Calculated properties

## rhombohedral ordered Cs0.5Rb0.5Au (R-3m, rhombohedral), compare: mixture
RPBE results
volume V from the Hammer–Hansen–Nørskov functional (RPBE): 55.33 A^3/atom
ΔEf (RPBE): -0.420 eV per atom

## triclinic Li4CoFeS4 (P1, triclinic), compare: mixture
RPBE results
volume V from the Hammer–Hansen–Nørskov functional (RPBE): 16.92 A^3/atom
ΔEf (RPBE): -0.804 eV per atom
highest RPBE on-site magnetic moment: 2.86 μ_B

## tetragonal Ti2B (I4/mcm, tetragonal), compare: mixture
RPBE results
volume V from the Hammer–Hansen–Nørskov functional (RPBE): 13.00 A^3/atom
ΔEf (RPBE): -0.389 eV per atom

## Fr4SrCdPo4 (I222), compare: mixture
RPBE results
volume V from the Hammer–Hansen–Nørskov functional (RPBE): 60.24 A^3/atom
ΔEf (RPBE): -0.904 eV per atom

## cubic Cu8Si (Fm-3m, cubic), compare: mixture
RPBE results
volume V from the Hammer–Hansen–Nørskov functional (RPBE): 12.51 A^3/atom
ΔEf (RPBE): -0.011 eV per atom

## cubic NaNbO3 (Fd-3m, cubic), compare: structure
RPBE results
volume V from the Hammer–Hansen–Nørskov functional (RPBE): 14.73 A^3/atom
ΔEf (RPBE): -2.273 eV per atom
observed: NaNbO3 (Pbcm): volume = 11.92 Å³/atom (diffraction), formation enthalpy = -1315.9 kJ/mol (298 K)